Calculations on δ′-NbN (P63/mmc) with r2SCAN, at 300 K with vibrations yield a vibrationally corrected r²SCAN volume at room temperature of 10.74 Å³ per atom. As measured, it has a volume of 10.55 Å³/atom (diffraction).
With r2SCAN, at 300 K with vibrations, we obtain for Dy4Ir7Sn6 (No. 229) a vibrationally corrected r²SCAN volume at room temperature of 19.64 Å³ per atom.
With r2SCAN, at 300 K with vibrations, we obtain for Sr2ZnO2Cl2 (No. 139) a vibrationally corrected r²SCAN volume at room temperature of 18.40 Å³ per atom.
Calculations on Cs2ZnPdF6 (No. 225) with r2SCAN+rVV10, at 300 K with vibrations yield a vibrationally corrected r²SCAN volume at room temperature of 15.88 Å³ per atom.
With r2SCAN, at 300 K with vibrations, we obtain for VRuRhZn (No. 129) a vibrationally corrected r²SCAN volume at room temperature of 13.36 Å³ per atom.